Li2K2SeTe [P4mm, #99]
functional: HSE
calculated band gap Eg: 3.24 eV

TlKO [C2/m, #12]
functional: GGA-PBEsol
calculated band gap Eg: 1.08 eV

PdB2SiO6 [R-3, #148]
functional: PBEsol+DMFT
calculated band gap Eg: 3.15 eV

CuCdGe2P3As [P1, #1]
functional: HSE
calculated band gap Eg: 0.00 eV

post-perovskite magnesium metagermanate
functional: DD-PBE0
calculated band gap Eg: 5.63 eV
experiment: MgGeO3 (Pbca): optical gap = 5.68 eV (polycrystal, 295 K, diffuse reflectance)

Ga2Se2Te [I4_1md, #109], (100)-plane biaxial strain: -1%
functional: GGA-PBEsol
calculated band gap Eg: 1.49 eV

germanium [P4_32_12, #96], +3% biaxial strain parallel to (100), zero out-of-plane strain
functional: LDA
calculated band gap Eg: 0.19 eV

FeLaMg [C2/m, #12], under 2 GPa
functional: r²SCAN
calculated band gap Eg: 0.00 eV

YBaGe2 [Cmcm, #63]
functional: HSE12s
calculated band gap Eg: 0.00 eV

InCd2LiSe4 [I-42m, #121]
functional: HSE12s
calculated band gap Eg: 2.23 eV

beryllium selenide [P-3m1, #164], with the lattice vectors of BeS
functional: M06-SX
calculated band gap Eg: 3.43 eV
experiment: unstrained BeSe (F-43m): band gap = 4.2 eV

Be4CsAs3 [P4/mmm, #123], with the lattice vectors of CsBe4P3
functional: HSE
calculated band gap Eg: 0.83 eV

C12H14N2O2Se4 [P2_1/c, #14]
functional: HSE06+D3
calculated band gap Eg: 1.83 eV

InGaFe6 [P4/mmm, #123]
functional: r2SCAN+SOC
calculated band gap Eg: 0.00 eV

BiNiBa4O8 [Cmmm, #65], uniaxial [001] strain of +4.5%, laterally clamped
functional: AM05
calculated band gap Eg: 0.00 eV

Bi2Ba4O [I4mm, #107]
functional: HSE
calculated band gap Eg: 1.13 eV

A15 PdV3
functional: vdW-DF2
calculated band gap Eg: 0.00 eV
experiment: band gap = 0 eV (A15, a metal, no gap)

α-carbon tetrafluoride, under 2 GPa
functional: MN12-SX
calculated band gap Eg: 12.35 eV

W5P4 [I4/m]
functional: GGA-PBEsol
calculated band gap Eg: 0.00 eV

Ag2AsOF5 [Imm2]
functional: DD-RSH-CAM
calculated band gap Eg: 6.49 eV

TaLi7O6 [R3, #146]
functional: PBE0
calculated band gap Eg: 6.82 eV

Ni4AgPdSn8 [C2/m], -2% biaxial strain in the (001) plane
functional: HSE
calculated band gap Eg: 0.00 eV

Mg6Ca3Sb2PAs3 [P31m, #157]
functional: WC
calculated band gap Eg: 1.09 eV

Mn2Ti7 [C2/m, #12], (001)-plane biaxial strain: +0.8%
functional: r²SCAN
calculated band gap Eg: 0.00 eV